Within PET-OMat-S (machine-learned potential), Hf5MoFe4 in P4/mmm, #123 is found to have a volume of 16.0 Å³/atom.
Within MACE-MPA-0 (machine-learned potential), neutral Al on the Sb site (Al_Sb) (site 2 of 5) in Ga5AlPSb5 in P1, #1 (24 atoms per supercell, pure elements as reference) is found to have a defect formation energy of 1.05 eV.
The (100) surface of Sc4Ru3Fe in I4/mmm (4.5 Å film) was studied in HSE06 (remark: doubtful: it includes the strain energy of another functional's geometry), where its surface energy equals 1.86 J/m2.
Within GW (G0W0 from r²SCAN), S replacing O (S_O) (site 1 of 9) in breyite (CaSiO3) (1 out of 36) is found to have a calculated widest gap near the Fermi level of 6.763 eV and a calculated gap between filled and empty levels of 6.763 eV.
A neutral native Au interstitial (Au_i) in Sr2Au3Zn4Al in P-4m2, #115 (30 atoms per supercell, pure elements as reference) was studied in AM05 (remark: doubtful: it includes the strain energy of another functional's geometry), where its defect formation energy equals 0.50 eV.
Within PBEsol, ScPdSi in Pnma is found to have an energy of formation of -1.04 eV/atom.
LaScSe2(11-20) in R-3m, #166 (11.9 Å thick) was studied in r²SCAN+D3(BJ)+SOC, where its density of states within about 0.2 eV of the Fermi level equals 0.528 states/eV per atom.
Within r²SCAN+rVV10, Li replacing Sn (Li_Sn) in BaSn3O4 in P-62c, #190 (1 out of 12) (remark: doubtful: it includes the strain energy of another functional's geometry) is found to have a substitution energy of 0.38 eV.
Within PBEsol, Pb replacing Al (Pb_Al) in HfTi2Al4 in I4/mmm, #139 (1 out of 16) is found to have a density of states within about 0.4 eV of the Fermi level of 0.702 states/eV per atom.
Within r²SCAN+SOC, the (10-10) surface of Pd2Bi in P-62m (20.0 Å film) (remark: doubtful: it includes the strain energy of another functional's geometry) is found to have a surface energy of 0.81 J/m2.
Si replacing N (Si_N) (next to 3 Ga and 1 In) in InGa3N2As2 in R3m, #160 (1 out of 8) was studied in BLYP (remark: doubtful: it includes the strain energy of another functional's geometry), where its substitution energy equals -0.38 eV.
Within B1WC, Hf2ZrNi4As4 in I-42m, #121 is found to have a calculated band gap of 1.04 eV.
Within r2SCAN, MoP2 in Cmc21, #36 is found to have a lattice constant a of 3.162 Å, a lattice constant b of 11.20 Å and a lattice constant c of 5.001 Å. When it is measured, a = 3.13, b = 11.12 Å (single crystal, single-crystal X-ray diffraction, on the paper's own axes).
Within r²SCAN+SOC, neutral N on the As site (N_As) in In3GaN2As2 in Amm2, #38 (periodic cell with 32 atoms) is found to have a density of states within about 0.4 eV of the Fermi level of 0.109 states/eV per atom.
As replacing O (As_O) (next to 3 Ca and 3 Mg) in Ca2MgO3 in P-3m1, #164 (1 out of 12) was studied in r²SCAN+rVV10, where its substitution energy equals 8.27 eV.
Within HSE12s, PdAu3In2 in C2/m, #12 is found to have a density of states within about 0.4 eV of the Fermi level of 0.246 states/eV per atom.